Simulation summary

* K2LiGaAs2 (Ibam, #72): r²SCAN+rVV10 formation energy -0.7 eV per atom
* Bi6O8S (R-3, #148): HSEsol formation energy -1.1 eV per atom
* Rh2FeSn (Fm-3m, #225): DFT (r2SCAN) formation energy -0.3 eV per atom
* ordered Mg0.125Zn1.875SiO4 (C2, #5): r²SCANh formation energy -2.3 eV per atom
* RhNbO4 (I41md, #109): r²SCAN+rVV10 formation energy -2.1 eV per atom
* Ag2HgGeTe2S2 (C2, #5): DFT (r2SCAN) formation energy -0.2 eV per atom
* BaPb3O4 (P-62c, #190): r²SCAN+rVV10 formation energy -1.7 eV per atom
* Rh2O3 (R-3c): DFT (r2SCAN) formation energy -0.9 eV per atom [experiment: Rh2O3 (phase not stated): formation enthalpy = -383 kJ/mol (298 K)]
* ZrNiGa (P-62m, #189): DFT-PBEsol formation energy -0.7 eV per atom
* Al2VO5 (Cmcm, #63): r²SCAN+U+rVV10 formation energy -3.0 eV per atom
* Ca16MnSi7O32 (P1, #1): DFT (r2SCAN) formation energy -3.2 eV per atom
* ordered Na0.5Li0.5AuGe (Pmn21, #31): DFT (r2SCAN) formation energy -0.3 eV per atom
* Nb3P (P42/n, #86), ISPIN = 1: DFT (r2SCAN) formation energy -0.7 eV per atom
* Zr36InGe17N18 (P-6m2, #187): DFT (r2SCAN) formation energy -1.3 eV per atom
* Zr4Cu2N (Fd-3m): DFT (r2SCAN) formation energy -0.7 eV per atom
* Co5Ni7 (P4/mmm, #123): DFT (r2SCAN) formation energy 0.0 eV per atom
* Th4OsSe3 (P2/c): r²SCAN+rVV10 formation energy -1.5 eV per atom
* LiZr15Nb3C15 (C2/m), no spin: DFT (r2SCAN) formation energy -0.7 eV per atom
* AgZn2O(BO3) (P21/c, #14): DFT (r2SCAN) formation energy -1.6 eV per atom
* Sc2CoAgSn2 (P3m1): r²SCAN+rVV10 formation energy -0.5 eV per atom
* L21 Co2MnSn: DFT (r2SCAN) formation energy -0.1 eV per atom [experiment: formation enthalpy = -62.5 kJ/mol (give or take 0.029, at 298 K, by direct synthesis calorimetry)]
* chalcopyrite copper gallium diselenide: r²SCANh formation energy -0.6 eV per atom [experiment: formation enthalpy = -316.6 kJ/mol]
* Sr9Ca17CdO27 (R3m, #160): DFT (r2SCAN) formation energy -3.0 eV per atom
* cubic spinel cadmium indate: DFT (r2SCAN) formation energy -1.7 eV per atom